DFT results

Calculations on Ta4AuGa (I422) with MACE-MPA-0 (machine-learned potential) yield an average volume per atom of 17.6 Å³/atom.
Calculations on Ba2Cu2BiAs (No. 164) (2 + 2 superlattice) with PET-MAD-S 1.6 (machine-learned potential) yield an average volume per atom of 28.0 Å³/atom.
Calculations on Zr2Si (No. 140) with r2SCAN meta-GGA yield an average volume per atom of 19.4 Å³/atom. In the lab, it shows a volume of 19.39 Å³/atom (diffraction).
With r2SCAN meta-GGA, we obtain for B11 TiAu an a-axis lattice constant of 3.327 angstrom, a c lattice constant of 6.091 angstrom, a crystal density of 12.06 g cm⁻³, a mean distance to the closest neighbouring atom of 2.722 angstrom and a mean interatomic distance between gold and its 14 nearest neighbouring atoms of 2.992 angstrom. In experiments on TiAu (P4/nmm), a = 3.335, c = 6.028 Å.
Calculations on NbMoAs4 (P2/c) (2 + 2 superlattice) with PBEsol+DMFT yield a largest long-lived d-shell local moment in the paramagnetic state of 0.120 Bohr magnetons, a highest instantaneous on-site magnetic moment of the d electrons of 1.755 Bohr magnetons and a quasiparticle mass enhancement of 1.101.
Calculations on BaSrNi2Zn2Ge4 (C222) with r2SCAN meta-GGA yield an average volume per atom of 19.4 Å³/atom.
With DFT (PBEsol), we obtain for ZrMoMgC (P63mc) an average volume per atom of 16.2 Å³/atom.
With r2SCAN meta-GGA, we obtain for BaCaPb (No. 62) an average volume per atom of 38.9 Å³/atom.
Calculations on a two-dimensional (2D) nanosheet of SrH2S2 (two layers, parallel, H over Sr) with HSE06+D3 yield a calculated Eg^dir of 4.863 eV and an interlayer binding energy Eb of the two sheets of 0.131 J/m².
Calculations on Pt2Ag (No. 164) with MACE-MPA-0 (machine-learned potential) yield a bulk modulus B of 186 GPa.
With MACE-MPA-0+D3(BJ) (machine-learned potential), we obtain for Th2SnPbS6 (No. 2) (2 + 2 superlattice) a bulk modulus B of 61 GPa.
Calculations on RbTlF2 (No. 51) (4 + 4 superlattice) with DFT-LDA yield a me* of 0.50 m0.
With EAM (force field), we obtain for Mg4NiPdAl2 (No. 187) (1 + 1 superlattice) an average volume per atom of 19.5 Å³/atom.
Calculations on ordered Hf0.5Zr0.5RhPdAg (No. 47) (2 + 2 superlattice) with DFT (PBEsol) yield a power reflection coefficient at 589 nm of 60.44 %, a n(589 nm) of 5.829, an imaginary refractive index (589 nm) of 3.507, a n(193 nm) of 1.198 and an imaginary refractive index (193 nm) of 1.999.
Calculations on a two-dimensional (2D) nanosheet of Sb2SSe2 (two layers, turned 180°, Se over S) with MGGAC yield an IP of 5.47 eV.
With r2SCAN meta-GGA, we obtain for E-phase TiNiSi an average volume per atom of 13.0 Å³/atom. Experiment gives it a volume of 13.19 Å³/atom (diffraction).
Calculations on AgAuAl2S4 (No. 156) (2 + 2 superlattice) with PET-OMat-S (machine-learned potential) yield an E_f of -0.62 eV per atom.
Calculations on Sr2MnZnO2S2 (P3m1) with LDA+U yield a magnetic moment per atom of 0.62 μB per atom.
Calculations on purple plague (AuAl2) with rSCAN yield an average volume per atom of 18.1 Å³/atom. In the lab, it shows a volume of 18.00 Å³/atom (diffraction).
Calculations on Y3ZnN (P4/mmm) with HSE06 hybrid DFT yield a calculated E_gap of 0.00 eV.
With PET-OMat-S (machine-learned potential), we obtain for TaVNi6 (Pmm2) (1 + 1 superlattice) a θD from elastic constants of 427.3 K.
With HSE06 hybrid DFT, we obtain for Na2NiCuAs2 (P-6m2) an average volume per atom of 20.0 Å³/atom.
Calculations on ordered Na0.5Li0.5ScS2 (No. 156) (1 + 1 superlattice) with DFT (PBEsol) yield an E_f of -1.78 eV per atom.
With r2SCAN meta-GGA, we obtain for Ga2Al2N3P (No. 160) an a-axis lattice constant of 3.282 angstrom, a c lattice constant of 33.03 angstrom, a crystal density of 4.308 g cm⁻³, a mean distance to the closest neighbouring atom of 1.979 angstrom and an average distance between each Ga atom and its closest neighbour of 1.973 angstrom.